{"formula": "β-indium monoselenide", "sg": "P6₃/mmc", "case": "+0.8% biaxial strain in the (0001) plane", "xc": "PBE+D3", "atomic volume [Å³/atom]": 30.7}
{"formula": "magnesium hafnate", "sg": "P4mm", "xc": "PBEsol0", "calculated min. direct gap [eV]": 4.672}
{"formula": "TiTa₄NbC₆", "sg": "P3m1", "xc": "PET-OMat-S (machine-learned potential)", "remark": "without LO-TO splitting", "ω_max(Γ) [1/cm]": 665}
{"formula": "Ge₂SbGaTe₅", "sg": "P3m1", "case": "+0.8% biaxial strain in the (0001) plane", "xc": "DFT-LDA", "DOS near EF (about ±0.2 eV) [states/eV per atom]": 0.277}
{"formula": "HgZnSeTe", "sg": "P3m1", "xc": "DFT (PBEsol)", "formation energy per atom [eV/atom]": -0.28}
{"formula": "W₂TiMoSe₈", "sg": "Pmm2", "xc": "r2SCAN meta-GGA", "DOS near EF (about ±0.4 eV) [states/eV per atom]": 0.247}
{"formula": "In2Al2P3Sb", "sg": "Pm", "xc": "MACE-MPA-0 (machine-learned potential)", "remark": "without LO-TO splitting", "ω_max(Γ) [1/cm]": 363}
{"formula": "boron phosphide", "case": "nanosheet", "xc": "DFT (PBEsol)", "mean NN distance [Å]": 1.848, "geometric thickness (center to center of the outermost atoms) [Å]": 0.000, "unit-cell parameter a [Å]": 3.200, "average nearest-neighbor distance at the 3-coordinate P site [Å]": 1.848}
{"formula": "AgBS2", "sg": "I-42d", "xc": "MACE-MPA-0 (machine-learned potential)", "atomic volume [Å³/atom]": 16.2}
{"formula": "GaAlO₃", "sg": "Pmn2₁", "case": "-1% biaxial strain in the (001) plane", "xc": "DFT-LDA", "effective mass of electrons [m_0]": 0.39}
{"formula": "TiTaNbCo₉", "sg": "P4mm", "case": "+2% biaxial strain in the (001) plane, other dimensions held", "xc": "DFT (PBEsol)", "calculated Eg [eV]": 0.00}
{"formula": "Ba₂ZrSnO₆", "sg": "Fm3̄m", "measured": "BaZr0.5Sn0.5O3 (alloy, Pm-3m): band gap 4.2 eV (UV-vis diffuse reflectance at room temperature)", "xc": "rSCAN", "calculated Eg [eV]": 4.77}